First-principles data

Task: estimate the DFT-PBEsol result for ordered In0.5Ga0.5P0.25As0.75 (Pm).
Answer: volume 24.6 Å³/atom

Q: What does PET-OMat-S (machine-learned potential) give for 4H-copper (P63/mmc) (+0.5% uniaxial strain along [11-20])?
A: The volume is 11.8 Å³/atom.
Experiment gives unstrained Cu (Fm-3m) a volume of 11.81 Å³/atom (diffraction).

Task: estimate the DFT-PBE result for AlIn2P2Sb (I4mm).
Answer: volume 23.7 Å³/atom

Task: estimate the PET-OMat-S+D3(BJ) (machine-learned potential) result for ZrSiO4 (zirconium silicate) (Amm2).
Answer: volume 22.7 Å³/atom
Experiment gives ZrSiO4 (I41/amd) a volume of 10.88 Å³/atom (diffraction).